First-principles data

scheelite-type NaO4I in I41/a was studied in PBE, where its volume equals 15.0 Å³ per atom. Experiment gives it a volume of 14.18 Å³/atom (diffraction).